Calculated properties

DFT-r2SCAN gives the Mg-Y-Sc compound Mg3Y2Sc (P4/mmm, No. 123) a density of states within about 0.2 eV of the Fermi level of 1.121 states/eV per atom, a shear modulus (Hill average) of 28.08 GPa, a Young's modulus (Hill average) of 70.02 GPa, an elastic constant C11 of 61.63 GPa, an elastic constant C12 of 37.27 GPa and an elastic constant C13 of 38.48 GPa.
PET-OMAD-S (machine-learned potential) gives Cd2Hg2ZnSe5 (cadmium mercury zinc selenide) (Cm, No. 8) (-1.5% biaxial strain in the (001) plane) a volume of 26.8 Å³ per atom.
DFT-r2SCAN gives FeVO4 (iron vanadium oxide) (F222, No. 22) (on the lattice of FeNbO4) a highest zone-centre vibration of the computed cell of 700.5 cm⁻¹ and a largest spin moment on one atom of 3.963 μB. As measured, unstrained FeVO4 (P-1) has an ordered moment of 4.51 μB (for Fe, the largest of three sites, along the ellipse's major axis, at 2 K, by neutron diffraction).
GW (G₀W₀@HSE06) predicts that RbB2NbO6 (R-3, No. 148) has a calculated smallest direct gap of 4.759 eV.
PBEsol+D3(BJ) predicts that CdCsSbCl6 (P312, No. 149) has a calculated band gap of 3.43 eV.
MACE-MPA-0 (machine-learned potential) predicts that the Co-Ni-Hg compound CoNiHg2 (P4/mmm, No. 123) has a volume of 15.8 Å³ per atom.
DFT-PBEsol predicts that MgZn2Te3 (magnesium zinc telluride) (Cmc2_1, No. 36) has a volume of 29.7 Å³ per atom.
DFT-PBEsol predicts that NbTiCN (P-6m2) has a bulk modulus of 284 GPa.